Crystal; Space group; Case; Method; Remark; Atomic volume [A^3/atom]; lab value
trigonal In2Zr4BO; No. 164; at 8 GPa; RPBE; -; 18.0; -
monoclinic scandium aluminum nitride (Sc2AlN3); No. 12; -; PET-OMat-S (machine-learned potential); -; 10.5; -
trigonal InGaBN3; No. 156; -; DFT-PBEsol; -; 10.8; -
trigonal sodium tantalum niobium oxide (Na3TaNb2O9); No. 164; +3% biaxial strain in the (0001) plane; DFT-PBE; -; 13.0; -
cubic LiCs2SbI6; No. 225; -1.5% biaxial strain in the (001) plane; SevenNet-0 (machine-learned potential); -; 44.1; -
rhombohedral ZrHfNO; No. 160; -; MACE-MPA-0 (machine-learned potential); -; 12.3; -
orthorhombic iron carbide (Fe3C); No. 62; -0.8% biaxial strain in the (001) plane; PET-OMat-S (machine-learned potential); -; 9.3; unstrained Fe3C (Pnma): volume = 9.70 Å³/atom (300 K, diffraction)
NiVSbO6; Cc; -; SevenNet-l3i5 (machine-learned potential); not the ground state; 14.7; -
Gd2CoSi3; P6/mmm; -; PBE+U; -; 18.9; -
cubic Ni-Cu compound NiCu2; No. 225; -; DFT-PBE; -; 13.8; -
Ba2Sr2Mn3F14; P-62m; -; PBE+U; -; 15.5; -
orthorhombic ordered Ge0.3Si0.7; No. 44; -; DFT-PBEsol; -; 20.9; -
tetragonal strontium niobium titanium oxide (Sr2NbTiO6); No. 123; -1% biaxial strain in the (001) plane; DFT-PBEsol; -; 12.2; -
tetragonal Ru-Co-Al compound RuCoAl2; No. 139; -; SCAN; -; 12.2; -
tetragonal tin(IV) sulfide (SnS2); No. 122; +1.2% biaxial strain in the (001) plane; DFT-PBE; -; 31.3; -
monoclinic NiCoGeSi; No. 4; -1.6% biaxial strain in the (001) plane; DFT-PBE; -; 11.8; -
rhombohedral hafnium titanium tantalum nitride (HfTi2Ta2N5); No. 160; -; DFT-PBE; -; 10.5; -
orthorhombic BiP3Se2Te4; No. 44; -; PET-OMAD-S (machine-learned potential); -; 24.3; -
tetragonal indium sodium oxide (InNaO); No. 123; -; WC; -; 16.8; -
Ca2MgZn3O6; R3; -1% biaxial strain in the (0001) plane; rigid-ion Morse (force field); -; 13.5; -
trigonal ruthenium molybdenum nitride (RuMoN2); No. 164; -; DFT-PBEsol; -; 9.7; -
rhombohedral cadmium tin sulfide (CdSnS2); No. 160; -; rev-vdW-DF2; -; 27.8; -
In2Ge2O7; Fd-3m; at 4 GPa; DFT-PBEsol; -; 10.4; In2Ge2O7 (C2/m) at ambient pressure: volume = 12.73 Å³/atom (300 K, diffraction)
tetragonal barium titanium oxide; -; -4.5% uniaxial strain along [001]; rigid-ion Morse (force field); doubtful; 12.7; unstrained BaTiO3 (P4mm): volume = 12.81 Å³/atom (298 K, diffraction)